Computed values

| Compound | Space group | Case | Functional | Remark | Result | measured |
|---|---|---|---|---|---|---|
| cubic BaFeO3 | Pm-3m | - | PET-OMat-S (machine-learned potential) | - | mean atomic volume 13 Å^3/atom | BaFeO3 (R3m): volume 13.08 Å³/atom (293 K, diffraction) |
| lithium hydrogen selenide | Ama2 | - | r2SCAN+D4 | - | formation energy from the elements -0.7 eV atom⁻¹ | - |
| PtCl3I | C2/m | - | rVV10 | - | avg. NN distance (Cl) 2.405 Å | - |
| In2Ga3Al2As7 | R3m | - | PET-MAD-S 1.6 (machine-learned potential) | - | formation energy from the elements -0.5 eV atom⁻¹ | - |
| BAl4As5 | I-4 | - | PBEsol | - | B0 81 GPa | - |
| YLiSTe | R-3m | - | BEEF-vdW | - | lowest q = 0 optical phonon frequency ν_opt (minus sign if imaginary) 31.14 1/cm | - |
| NbPd | P4/nmm | - | MS-B86bl | - | formation energy from the elements -0.3 eV atom⁻¹ | - |
| SrMgZnGa2 | I-4m2 | -0.75% (110) biaxial strain | HISS | - | lowest q = 0 optical phonon frequency ν_opt (minus sign if imaginary) 96.48 1/cm | - |
| ZnHfN2 | I-42d | - | LDA | - | CBM effective mass 0.60 mₑ | - |
| Cs4Na2Li2TeSe3 | Fmm2 | - | HSE06 | without LO-TO splitting | ω_max(Γ) 277 1/cm | - |
| boron monoselenide | R-3m | +2% (0001) biaxial strain | r2SCAN+D3(BJ) | doubtful: two programs disagree under rev-vdW-DF2 | lattice parameter c 21.06 Å; strain along the (0001) plane normal -0.497 % | - |
| Sr4CdO5 | I4/mmm | - | r2SCAN | - | calculated minimum vertical band gap 2.461 eV | - |
| L12 TiPt3 | Pm-3m | -2% [111] uniaxial strain | PBEsol | without LO-TO splitting | ω_max(Γ) 194 1/cm | - |
| Mg2Cd4ZnTe7 | R3m | - | PBEsol | - | Debye temperature from elastic constants 170.6 K | - |
| MgCu2SiTe3Se | Cm | - | HSE06 | - | mean atomic volume 26 Å^3/atom | - |
| Bi2VSbO8 | I-4 | - | HSE06 | - | calculated minimum vertical band gap 3.727 eV | - |